orthorhombic ordered TaAs0.5P0.5 in Imm2, neutral Ta self-interstitial, calculated in a cell of 36 atoms / GGA-PBE / largest shift of a host atom 0.447 Å
FeCoAs2 in Pmn21, (010) surface, 5.2 Å film / GGA-PBEsol (remark: doubtful) / density of states within about 0.2 eV of the Fermi level 1.127 states/eV per atom
wurtzite InN in P63mc, Hg substituting for In, 1 in 18 / MACE-MPA-0 (machine-learned potential) / substitution energy 2.49 eV
ordered CrBr1.5Cl1.5, 2D slab / GGA-PBE (remark: doubtful) / electron affinity 4.52 eV
LiNbO3-type zinc metatitanate in R3c / rigid-ion Morse (force field) / volume 10.1 Å³/atom
triclinic ordered Ta0.5Nb0.5As0.75P0.25 in P1 / LAK (remark: doubtful: it includes the strain energy of another functional's geometry) / energy of mixing from Nb4As3P and Ta4As3P in the C2 structure -2.196 meV/atom
SnSi4C3Ge2 in Cm, B substituting for Si (site 4 of 4), 1 in 12 / PET-OMAD-S (machine-learned potential) / substitution energy -0.63 eV
CuSe in P4/nmm, sheet, 3 layers / LDA / density of states within about 0.2 eV of the Fermi level 0.720 states/eV per atom
rhombohedral cadmium chloride in R-3m / PBEsol+D3(BJ) / volume 23.2 Å³/atom; vs experimental value: volume = 24.94 Å³/atom (diffraction)
rock salt zirconium nitride(110) surface in Fm-3m, slab thickness = 8.1 Å / GGA-PBE / density of states within about 0.2 eV of the Fermi level 0.545 states/eV per atom
hexagonal zirconium disulfide in P63mc, 2D slab, 2 monolayers / r2SCAN+rVV10 / ionization energy 6.69 eV; vs experimental value: ZrS2 (P-3m1): ionisation energy = 6.9 eV (single crystal, (001) face, photoemission threshold)
tetragonal BaIr2P2 in I4/mmm, Rb at the Ba position, substitution level 1/5 / optB88-vdW (remark: doubtful: it includes the strain energy of another functional's geometry) / substitution energy 0.99 eV
monoclinic SnPb3TeSe3 in Cm, Bi at the Te position, substitution level 1/4 / GGA-PBE / lattice constant a 9.112 Å / lattice constant b 8.949 Å / lattice constant c 6.217 Å / mean distance from the doped site to its 6 nearest neighbours 3.180 Å / change in volume per atom 0.657 %
hexagonal copper indium sulfide in P63/mmc, neutral S vacancy, 32-atom cell, chemical potentials of the pure elements / PET-OMat-S (machine-learned potential) / defect formation energy 2.35 eV
scotlandite (lead sulfite), (010) slab, slab thickness = 8.0 Å / r²SCAN / mean distance to the nearest neighbour 1.728 Å / distance between the film's outermost nuclei 7.582 Å / shortest distance between two atoms 1.511 Å
Ge2Sc2SeTe4 in Cm, (010) surface, 11.5 Å film / rSCAN / calculated smallest direct gap 1.425 eV
monoclinic TeSe2 in C2 / PBE+D3(BJ) (remark: doubtful: it relaxed to a cell whose proportions differ from the given one's by over 8%) / volume 26.4 Å³/atom
tetragonal ZrGa3 in I4/mmm, Ta at the Zr position, substitution level 1/9 / GGA-PBEsol / substitution energy 1.18 eV
orthorhombic AlGa2P3(100) surface in Cmc21, slab thickness = 5.8 Å / GGA-PBE / mean distance to the nearest neighbour 2.350 Å / distance between the film's outermost nuclei 4.232 Å / shortest distance between two atoms 2.321 Å
rhombohedral SnZnS2 in R3m, 2D slab, 1-layer slab / rev-vdW-DF2 / mean electron mass 0.56 m_e
monoclinic BiSbTe3 in C2/m, 2D slab, 2 monolayers / PBEsol+D3 / calculated band gap 0.49 eV
CdTiBr3Cl3, 2D slab / AM05 / ionization energy 7.18 eV
beta-molybdenum digermanide(110) surface, slab thickness = 11.8 Å / GGA-PBE / density of states within about 0.2 eV of the Fermi level 0.687 states/eV per atom
Sr3CaHg2Sn2 in P-4m2 / PET-MAD-S 1.6 (machine-learned potential) / bulk modulus 39 GPa